* PbCrO4 (P21/c): r2SCANh calculated minimum direct band gap 2.87 eV [lab value: band gap 2.3 eV]
* EuZn2P2 (P-3m1): rev-vdW-DF2 v_L 4.64 km/s, transverse sound velocity v_t 2.67 km/s, Debye characteristic temperature 327 K
* monoclinic Cu2GeS3 (Cc): BLYP cell length a 6.643 Å, b-axis lattice constant 11.572 Å, length of lattice vector c 6.697 Å, interaxial angle β 109.25 ° [lab value: a = 6.44, b = 11.32, c = 6.43 Å (on the paper's own axes)]
* ferrous orthosilicate olivine: r2SCAN+D4 V/N 10.8 A^3/atom [lab value: volume 10.94 Å³/atom (153 K, diffraction)]
* SiP2O7 (Pa-3): vdW-DF-cx V/N 11.3 A^3/atom [lab value: SiP2O7 (P21/c): volume 10.88 Å³/atom (diffraction)]
* monoclinic samarium(III) oxide, r2SCAN-optimized structure: r2SCAN0 (remark: 4f levels left out) calculated E_gap 6.33 eV [lab value: Sm2O3 (B-form, C2/m): optical gap 5.04 eV (film, 298 K, UV absorption edge)]
* Sb5O7I (P21/c), geometry from r2SCAN plus rVV10 nonlocal correlation: HSE06 with spin-orbit coupling calculated minimum direct band gap 3.36 eV [lab value: optical gap 3.3 eV (2MC, single crystal, 298 K, optical absorption edge)]
* bytízite (Cu3SbSe3), r2SCAN-optimized structure: HSE06 calculated minimum direct band gap 1.52 eV
* bismuth telluride iodide (P3m1): rev-vdW-DF2 V/N 38.3 A^3/atom
* weissbergite (TlSbS2) (P-1): PBE+D3 static k value 41.8 [lab value: static permittivity 11.891 (300 K)]
* A15 vanadium-gallium: B3LYP spin moment at the V site 1.70 μB
* lacunar spinel GaNb4S8: MS2 V/N 19.3 A^3/atom [lab value: volume 19.14 Å³/atom (293 K, diffraction)]